DFT results

hafnium tin oxide (Hf3SnO8) (space group Cmmm, No. 65) | r²SCAN | formation energy per atom -3.30 eV per atom
hafnium silicide (Hf5Si3) (space group P6_3/mcm, No. 193), (10-12)-oriented surface | r²SCAN | surface energy 2.03 J m⁻²
Ba4Cu5Nd2O14Ta (space group Pmm2, No. 25) | r²SCAN | volumetric mass density 6.98 g/cm3 | E_hull (compound itself excluded from the hull) 42 meV atom⁻¹ | electronic DOS g(EF) 0.12 per eV per atom
Se3TeZn4 (space group P3m1, No. 156), point defect H_i | r2SCAN+rVV10, against HSE06's band edges | donor depth below Ec 0.85 eV | acceptor level position above Ev 0.69 eV | energy separation between the deepest defect level and the nearest band edge 0.69 eV | formation energy of H_i⁺ at the VBM 1.61 eV
K6Pt2Au(HSO3)(SO3)3Cl4 (space group P1) | r²SCAN | volumetric mass density 3.76 g/cm3 | E_hull (compound itself excluded from the hull) 105 meV atom⁻¹ | E_coh per atom 3.95 eV per atom
molybdenum rhenium arsenide (MoRe2As7) (space group Cmce, No. 64) | RPBE | DFT-RPBE adsorption energy E_ads of H -0.24 eV
PbCoMnF6 (space group P312) | HSE06 | calculated bandgap energy 4.85 eV
cadmium metagermanate perovskite (space group Pnma, No. 62) | r²SCAN | average volume per atom 10.3 Å3/atom [experimental value: CdGeO3 (C2/c): volume = 13.41 Å³/atom (diffraction)]
Cu4SiSnTe6 (space group P1, No. 1) | r2SCAN+rVV10 | formation energy per atom -0.11 eV per atom
magnesium nitrate (space group Pa-3, No. 205) | GGA-PBEsol | magnetization M 0.00 μ_B/atom
NiPt5 (space group Cmmm), neutral Ni vacancy | r²SCAN | total magnetic moment difference (cell with one vacancy minus perfect cell) -2.12 Bohr magnetons
magnesium titanium oxide (Mg5Ti3O8) (space group P-6m2, No. 187), (0001)-oriented surface | r²SCAN | workfunction 4.16 eV